First-principles data

At the LDA level, ordered Sr0.5Ca0.5F2 in R-3m shows a volume of 14.0 Å³ per atom.
When Lu (P63/mmc) is measured, the volume is 29.69 Å³/atom (diffraction). At the PBE level, Lu in P63/mmc shows a volume of 29.2 Å³ per atom.
At the PBEsol level, ordered Cd0.5Zn0.5S0.5Se0.5 in Pmc21 (under uniaxial strain of -1.2% in the [010] direction) shows a lowest optical phonon at the zone centre (negative if imaginary) of 35.72 cm⁻¹.
At the PBEsol level, HfSnSe4 in P-4m2 (at 1 GPa) shows a lattice constant a of 4.537 Å, a lattice constant c of 6.979 Å, a density of 7.086 g/cm³, a mean distance to the nearest neighbour of 2.640 Å, a shortest distance from Hf to its first shell of neighbours of 2.588 Å and a longest distance from Hf to its first shell of neighbours of 2.588 Å.
At the PBE level, corundum-type diindium trioxide in R-3c ((0001)-plane biaxial strain: +1.2%) shows a hole mass (harmonic mean over directions) of 2.899 m_e, an energy relative to the unstrained cell of 3.227 meV/atom and a mean in-plane stress, positive in tension of 3.403 GPa.
At the PBEsol level, CdPbSn in Fmmm shows a volume of 26.3 Å³ per atom.
According to PBEsol, Ba2Ca3As2O2 in I4/mmm (remark: without LO-TO splitting) has a top optical phonon of 378 cm⁻¹.
At the PBEsol level, HfZrN2O in Cm ((010)-plane biaxial strain: +1.5%) shows a hole mass (harmonic mean over directions) of 0.903 m_e, an energy relative to the unstrained cell of 7.005 meV/atom and a mean in-plane stress, positive in tension of 6.513 GPa.
In the lab, Pd (Fm-3m) shows a shear modulus of 44 GPa (fcc), a Young's modulus of 123 GPa (polycrystal, conventional grain size), a C11 of 224 GPa (single crystal, 298 K), a C12 of 176 GPa (cubic, single crystal, 298 K, adiabatic) and a C44 of 72 GPa (cubic, single crystal, 298 K, adiabatic). According to EAM (force field), palladium has a shear modulus (Hill average) of 49.37 GPa, a Young's modulus (Hill average) of 136.6 GPa, an elastic constant C11 of 232.8 GPa, an elastic constant C12 of 175.7 GPa and an elastic constant C44 of 71.29 GPa.
According to PBE, ordered Ba1.5Sr0.5ZrO4 in Amm2 has a volume of 17.2 Å³ per atom.
At the PBE level, Li3SrAlTe4 in P-43m shows a volume of 31.9 Å³ per atom.
At the PBE level, MgSnS2 in P4/mmm (on the lattice of MgPbS2) shows a density of states within about 0.2 eV of the Fermi level of 0.052 states/eV per atom.
At the PBEsol level, ordered Mg0.5Zn0.5O in R3m (P = 6 GPa) shows a hole mass (harmonic mean over directions) of 0.799 m_e.
In the lab, SrCl2 (Fm-3m) shows an electronic permittivity of 2.72 (fluorite, low temperature) and a refractive index of 1.6. According to PBEsol, fluorite-type SrCl2 in Fm-3m has a lowest optical phonon at the zone centre (negative if imaginary) of 141.1 cm⁻¹, a mean electronic relative permittivity of 3.017, a long-wavelength refractive index (mean over directions) of 1.737 and a birefringence (extraordinary less ordinary index) of 0.000.
According to PBE, ordered ZnS0.5Se0.5 in P-4m2 has an elastic constant C33 of 87.94 GPa, an elastic constant C44 of 40.66 GPa, a Poisson's ratio (Hill average) of 0.296, a longitudinal speed of sound in a polycrystal of 4.750 km/s, a transverse speed of sound in a polycrystal of 2.556 km/s and an elastic Debye temperature of 303.9 K.
According to r²SCAN, Ti2NbCo9 in Cmmm (+3.6% uniaxial strain along [100]) has a longest distance from Nb to its first shell of neighbours of 2.609 Å and a mean transverse strain of -0.916 %.
At the r²SCAN level, PtAu in R-3m shows a lattice constant a of 2.831 Å, a lattice constant c of 14.12 Å, a density of 19.93 g/cm³ and a mean distance to the nearest neighbour of 2.831 Å.
When unstrained Li3PO4 (Pnma) is measured, the optical gap is 8.37 eV (single crystal, 78 K, optical absorption edge at K = 100 cm-1). According to PBEsol+D3, lithium orthophosphate in Pnma ((001)-plane biaxial strain: -2%) has a calculated band gap of 5.96 eV.
At the PBE level, ScInGa2O6 in R3 (lattice parameters set to ScInAl2O6 values) shows a calculated smallest direct gap of 3.630 eV.
According to PBE, Y3Sc2Al2N7 in R3m ((0001)-plane biaxial strain: -1.5%) has a volume of 11.7 Å³ per atom.
According to PBE, TlGaSb2 in P4/mmm has a density of states within about 0.2 eV of the Fermi level of 0.489 states/eV per atom.
According to PBEsol, PdZnP4 in Pc (under uniaxial strain of -3% in the [001] direction, other dimensions fixed) has a mean electron mass of 0.30 electron masses.
At the PBE+U level, NaFe2F6 in P42/mnm shows a volume of 12.9 Å³ per atom.
According to PBEsol, ordered MnS0.8Se0.2 in Cm has a density of 3.753 g/cm³, a mean distance to the nearest neighbour of 2.386 Å, a lattice constant a of 13.01 Å, a lattice constant b of 3.920 Å, a lattice constant c of 9.611 Å and a β of the conventional cell of 119.5 °.